Computed values

SevenNet-0 (machine-learned potential) gives Ge1 Si1 V2 Zr2 (space group P4mm) a volume of 16.8 Å³ per atom.
DFT-PBEsol predicts that Ni1 Rh1 W1 (space group C2/m) (2 + 2 superlattice) has a volume of 13.2 Å³ per atom.
DFT-PBEsol predicts that O8 Si2 Ti1 W1 (space group Imm2) (1 + 1 superlattice) has a volume of 9.3 Å³ per atom.
SCAN+rVV10 predicts that Co1 Ta2 (space group I4/mcm) has a volume of 14.9 Å³ per atom. Experiment gives it a volume of 15.49 Å³/atom (diffraction).
MACE-MPA-0 (machine-learned potential) predicts that Ge1 Hf2 O8 Si1 (space group I-4m2) (1 + 1 superlattice) has a volume of 11.4 Å³ per atom.
DFT-PBEsol gives Co1 Ir1 Mo1 W1 (space group P4/mmm) (1 + 1 superlattice) a volume of 13.7 Å³ per atom.
DFT-PBEsol predicts that cubic CaSiO3 perovskite (space group Pm-3m) has a volume of 9.1 Å³ per atom. In the lab, CaSiO3 (P-1) shows a volume of 13.23 Å³/atom (diffraction).
PET-MAD-S 1.6 (machine-learned potential) predicts that Ba2 Bi1 Cu1 Pt1 Sb1 (space group P3m1) (2 + 2 superlattice) has a volume of 30.4 Å³ per atom.
DFT-r2SCAN gives chalcopyrite ZnSiP2 (space group I-42d) a volume of 18.9 Å³ per atom.
PET-OMat-S (machine-learned potential) predicts that S1 Se1 Zn2 (space group I-42d) has a volume of 21.8 Å³ per atom.
SevenNet-l3i5 (machine-learned potential) predicts that Au2 Sc1 Ti1 (space group Pmm2) (1 + 1 superlattice) has a volume of 18.6 Å³ per atom.
DFT-PBEsol predicts that Ag1 Cu1 Ga2 Se2 Te2 (space group C2) has a volume of 25.5 Å³ per atom.
DFT-r2SCAN gives Ge2 Zr1 (space group Fddd) a volume of 18.1 Å³ per atom. As measured, Ge2 Zr1 (Cmcm) has a volume of 17.78 Å³/atom (diffraction).
MACE-MPA-0 (machine-learned potential) predicts that Fe1 Li1 Nb1 Sn1 (space group F-43m) has a volume of 14.2 Å³ per atom.
MACE-MPA-0 (machine-learned potential) gives B1 C1 Ru1 (space group Pmm2) (1 + 1 superlattice) a volume of 8.6 Å³ per atom.
DFT-r2SCAN predicts that Cu1 La2 Pd2 (space group Cmmm) has a volume of 23.3 Å³ per atom.